Computed values

| Formula | Symmetry | Case | Theory | Remark | Result | experimental value |
|---|---|---|---|---|---|---|
| chalcopyrite AgGaS2 | I-42d | on the r2SCAN structure | HSE06 with spin-orbit coupling | - | calculated band gap 2.24 eV | band gap 2.62 eV (298 K) |
| Ta₄AlC₃ MAX phase | - | - | revPBE+D3 | without LO-TO splitting | top optical phonon 701 cm⁻¹ | highest zone-centre phonon 685 cm⁻¹ (α, highest Raman-active mode, E1g, Raman spectroscopy) |
| Ba₆Al₄(B₆O₁₃)(B₆O₁₄)(BO₃)₂ | P-1 | - | revPBE+D3 | - | volume 12.7 Å³ per atom | volume 12.44 Å³/atom (290 K, diffraction) |
| manganese distannide (MnSn₂) | I4/mcm | - | PBE | - | energy of formation 0.03 eV per atom | formation enthalpy -27.4 kJ/mol, or -0.0947 eV/atom (tetragonal, 298 K) |
| Cr₅Ge₃ | I4/mcm | - | SCAN | - | volume 14.2 Å³ per atom | - |
| NaSmP2S6 | P21/c | - | r2SCANh | - | energy of formation -1.13 eV per atom | - |
| YbB6 | Pm-3m | - | PBEsol | - | lattice constant a 4.097 Å | a = 4.14 Å (cubic) |
| Rh₂VSn | I4/mmm | - | PBEsol | - | energy of formation -0.42 eV per atom | - |
| Heusler Rh₂MnGe | Fm-3m | - | MS2 | - | volume 13.6 Å³ per atom | - |
| Cs2CO3 | P21/c | - | SCAN | - | volume 20.9 Å³ per atom | volume 21.21 Å³/atom (diffraction) |
| Na₃Li(SO₄)₂·6H₂O | R3c | - | HSE06+D3 | - | energy of formation -1.48 eV per atom | - |
| antifluorite magnesium germanide | Fm-3m | - | r2SCAN+D3 | - | lattice constant a 6.326 Å | a = 6.378 Å (300 K) |
| montebrasite (LiAl(PO₄)(OH)) | - | - | revPBE+D3 | of the electrons alone, at long wavelengths | refractive index 1.66; birefringence 0.0330 | refractive index 1.623 (montebrasite, at 589 nm, middle principal value) |
| CaCuP₂O₇ | P2₁/c | - | HSEsol | - | static permittivity 7.6 | static permittivity 7.33 (ceramic, microwave frequency) |
| B11 TiAg | P4/nmm | - | PET-OMATPES (a learned potential that was trained on r2SCAN), at its own relaxed structure and not DFT's | - | energy of formation -0.06 eV per atom | formation enthalpy -3.199 kJ/mol (powder, direct synthesis calorimetry) |
| TlSe-type thallium indium ditelluride | - | on the r2SCAN+rVV10 structure | G0W0@PBE | - | calculated band gap 1.01 eV | band gap 0.86 eV (indirect) |
| pyrochlore yttrium dititanate | - | - | rev-vdW-DF2 | - | isotropic shear modulus 105 GPa; isotropic Young's modulus 266 GPa; isotropic Poisson's ratio 0.271; elastic constant C11 344 GPa; elastic constant C12 119 GPa; elastic constant C13 119 GPa | C11 329.5 GPa (single crystal, resonant ultrasound spectroscopy) |
| CaTi2O4-type magnesium chromite | - | - | HSE06+D3 | - | lattice constant a 2.822 Å; lattice constant b 9.406 Å; lattice constant c 9.578 Å | a = 2.851, b = 9.489, c = 9.679 Å (powder, X-ray diffraction, on the paper's own axes) |
| siderite (FeCO3) | R-3c | - | HSE06 | - | isotropic shear modulus 43.3 GPa; isotropic Young's modulus 116 GPa; isotropic Poisson's ratio 0.336; elastic constant C11 215 GPa; elastic constant C12 116 GPa; elastic constant C13 74.7 GPa | shear modulus 51 GPa (siderite, isotropic polycrystal average), Poisson's ratio 0.32 (siderite, isotropic polycrystalline average), C11 229 GPa (by Brillouin spectroscopy), C12 112 GPa (by Brillouin spectroscopy), C13 75 GPa (by Brillouin spectroscopy); FeCO3 (siderite, R-3c): Young's modulus 125 GPa (film, 298 K, average, polycrystalline corrosion scale grown on carbon steel, Vickers micro-indentation) |
| CrOCl | Pmmn | - | PBE | - | lattice constant a 3.186 Å; lattice constant b 3.890 Å; lattice constant c 8.745 Å | a = 3.179 Å (on the paper's own axes) |
| La5Si3 | I4/mcm | - | RPBE | - | lattice constant a 8.071 Å; lattice constant c 14.159 Å | a = 7.976, c = 14.107 Å (diffraction) |
| C15 NbCr₂ | Fd-3m | - | B3LYP | - | net moment 0.00 μB per atom | - |
| L12 NbRh₃ | - | - | r2SCAN0 | - | isotropic shear modulus 183 GPa; isotropic Young's modulus 457 GPa; isotropic Poisson's ratio 0.249; elastic constant C11 501 GPa; elastic constant C12 205 GPa; elastic constant C13 205 GPa | - |
| PrAlO3 | R-3c | - | PBE+D3 | - | electronic permittivity 4.62 | - |